Computed values

- tetragonal MoCu in P4/mmm, No. 123: DFT-LDA density of states N(E) averaged over approximately E_F ± 0.2 eV 0.679 states/eV per atom, Fermi velocity averaged over the Fermi surface 5.825 10⁵ m/s, free-carrier plasma energy averaged over all directions 7.662 eV, bare in-plane plasma frequency ω_p,ab 8.785 eV, free-carrier plasma energy in the c direction 4.666 eV, bulk resistivity × MFP, directional mean 5.952 10⁻¹⁶ Ω m²
- InP, at a pressure of 2 GPa: PBEsol+D3(BJ) electron effective mass 0.07 m_e; vs measured: InP (F-43m) at ambient pressure: electron mass = 0.077 m_e (conductivity)
- trigonal InAl2P2N in P3m1, No. 156: DFT (PBEsol) (remark: without LO-TO splitting) highest optical phonon frequency at Γ 680 1/cm
- nickeline (NiAs) in P6_3/mmc, No. 194, +1% (0001) biaxial strain: r2SCAN meta-GGA electrical resistivity at 300 K 15.5 μΩ·cm; vs measured: unstrained NiAs (P63/mmc): resistivity = 34 μΩ cm (powder, 300 K, four-lead)
- B2PSb in P-4m2, at 2 GPa: PBEsol0 calculated smallest direct gap 1.974 eV
- trigonal Al3NP2 in P3m1, No. 156, -1.6% (11-20) biaxial strain: r2SCAN meta-GGA strain energy per atom 6.396 meV atom⁻¹, mean in-plane stress (negative in compression) -3.798 GPa
- cubic BAs in F-43m, +0.8% biaxial strain in the (111) plane: GFN1-xTB (tight binding) harmonic average of the effective mass of holes over crystal directions 0.203 m_e, strain energy per atom 2.048 meV atom⁻¹, mean in-plane stress (negative in compression) 3.069 GPa
- B2 RuAl, -0.75% (111) biaxial strain: DFT (PBEsol) ab-plane ρ × λ 5.413 10⁻¹⁶ Ω m², ρ_0 × λ (∥ c) 5.572 10⁻¹⁶ Ω m², strain energy per atom 2.068 meV atom⁻¹, mean in-plane stress (negative in compression) -3.440 GPa